Q: What does r2SCAN+rVV10 with independent particles and r2SCAN+rVV10's gap give for RbMgAs (space group P4/nmm, no. 129)?
A: The electronic permittivity by independent particles is 6.63 and the spread of the onset of absorption between polarisations is 0.45 eV.

In the lab, LiO2 (Fm-3m) shows a volume of 8.59 Å³/atom (diffraction).
Task: estimate the optB86b-vdW result for lithium superoxide (space group C2/m, no. 12).
Answer: volume 11 Å³/atom

Q: What does optB86b-vdW give for Al3PS3 (space group Cm)?
A: The density is 2.37 g/cm³ and the energy above competing phases is 67 meV/atom.

Task: estimate the r2SCAN result for Sr2ZrO4 (space group Pbca, no. 61).
Answer: net magnetic moment 0.0 μB/atom